Calculated properties

Zn₃Hg₃S₂Te₄ (P3m1); PBEsol; softest optical mode frequency at q = 0 (negative if unstable) 15.34 cm-1
Ge₅HfN₈ (R3̄m); PBEsol (remark: doubtful: two programs disagree under PBEsol); c-axis component of the lattice thermal conductivity tensor at room temperature 11.02 W m-1 K-1
ZnMgNa₂As₂ (P4̄m2); r²SCAN; mean atomic volume 21.3 Å³ per atom
AgCs₃O₂ (Ibam); MACE-MPA-0 (machine-learned potential); mean atomic volume 31.3 Å³ per atom
rock-salt BaO (Fm-3m), +1% biaxial strain in the (001) plane; r²SCAN; strain-induced change in total energy 1.594 meV/atom; direction-averaged in-plane stress σip (positive for tension) 1.365 GPa
zinc-blende InSb (F-43m), +1.2% uniaxial strain along [110]; HISS+SOC; calculated minimum direct band gap 0.410 eV; strain-induced change in total energy 1.145 meV/atom; σ_uniaxial (tensile > 0) 0.919 GPa; vs lab value: unstrained InSb (cubic, F-43m): band gap = 0.18 eV (300 K)
MgMoO4 (Cmcm); LDA; hole effective mass mh* harmonically averaged over directions 1.373 mₑ
γ-Si₃N₄, biaxially strained by +3% in the (111) plane; r²SCAN; strain-induced change in total energy 37.34 meV/atom; direction-averaged in-plane stress σip (positive for tension) 22.74 GPa
AlNaRb₂F₆ (P3̄m1); HSE06; softest optical mode frequency at q = 0 (negative if unstable) 38.52 cm-1
MgTiIrAl (F-43m), +0.8% biaxial strain in the (001) plane; MACE-MPA-0 (machine-learned potential); strain-induced change in total energy 0.820 meV/atom; direction-averaged in-plane stress σip (positive for tension) 1.087 GPa
Na₃KRb₂Cs₂S₄ (Fmm2); MACE-MPA-0+D3(BJ) (machine-learned potential); ΔEf -1.17 eV per atom
VGaO₄ (Fd3̄m); GW (G0W0 from r²SCAN); calculated band gap 5.04 eV
Cu₂MgGeTe₄ (I4̄2m), biaxially strained by +4.5% in the (001) plane; PBEsol+D3(BJ); mean atomic volume 27.5 Å³ per atom
NiAlP (P6₃/mmc); SevenNet-l3i5 (machine-learned potential); ΔEf -0.40 eV per atom
LaYAuZn (F-43m); PBEsol+SOC; c44 27.87 GPa; Poisson's ratio (Hill) 0.353; polycrystalline longitudinal sound velocity 3.477 km s⁻¹; aggregate shear-wave velocity VS 1.656 km s⁻¹; elastic-constant Debye temperature TD 192.5 K
NiPdO₂ (R3̄m), biaxially strained by +1% in the (0001) plane; PBEsol; DOS near EF (about ±0.2 eV) 0.624 states/eV per atom; Fermi velocity averaged over the Fermi surface 3.075 10⁵ m/s; strain-induced change in total energy 2.019 meV/atom; direction-averaged in-plane stress σip (positive for tension) 2.984 GPa
Sn₂PbSrO₆ (R3), +0.8% [0001] uniaxial strain; PBEsol+D3(BJ); mean atomic volume 14.7 Å³ per atom
LaNa₂KI₆ (R3), biaxially strained by +1.5% in the (0001) plane, cell otherwise fixed; PBE0; calculated band gap 5.28 eV
VCsTe₂ (C2/c); PBEsol; net magnetic moment μ 0.13 μ_B/atom
SrBe2N2 (I4/mcm); mBEEF; mean atomic volume 12.0 Å³ per atom; vs lab value: volume = 11.93 Å³/atom (diffraction)
NiIrCa₂O₆ (I4/m); r²SCAN (remark: doubtful: the cell isn't fully relaxed); net magnetic moment μ 0.50 μ_B/atom
VYSe₄ (I4₁/a); SevenNet-l3i5 (machine-learned potential); mean atomic volume 24.7 Å³ per atom
SnIn₂CaO₆ (R3), at 12 GPa; HSE06; softest optical mode frequency at q = 0 (negative if unstable) 144.7 cm-1
AlNiCo₂ (P4/mmm); HSE06; softest optical mode frequency at q = 0 (negative if unstable) 174.9 cm-1
MoHf₄ (I4/m); PBEsol; ΔEf -0.02 eV per atom
Y₂O₂Te (I4/mmm); v2-sregTM; calculated minimum direct band gap 2.488 eV
CaYCuSe3 (Cmcm); PBEsol (remark: without LO-TO splitting); highest-frequency Γ mode without LO–TO splitting 216 cm-1
Ga₄InAs₂P₃ (R3m); PBEsol; hole effective mass mh* harmonically averaged over directions 0.140 mₑ
Nb₂TaTe₆H₃ (Cm); SevenNet-0+D3(BJ) (machine-learned potential); softest optical mode frequency at q = 0 (negative if unstable) 25.10 cm-1
W₂Si (I4/mcm); optB86b-vdW; calculated band gap 0.00 eV
K3Lu3Se2S4 (C2/m); r²SCAN+D3(BJ); mean atomic volume 25.6 Å³ per atom
Mg6Ga2N (Fm-3m); HSE06; compression modulus 57 GPa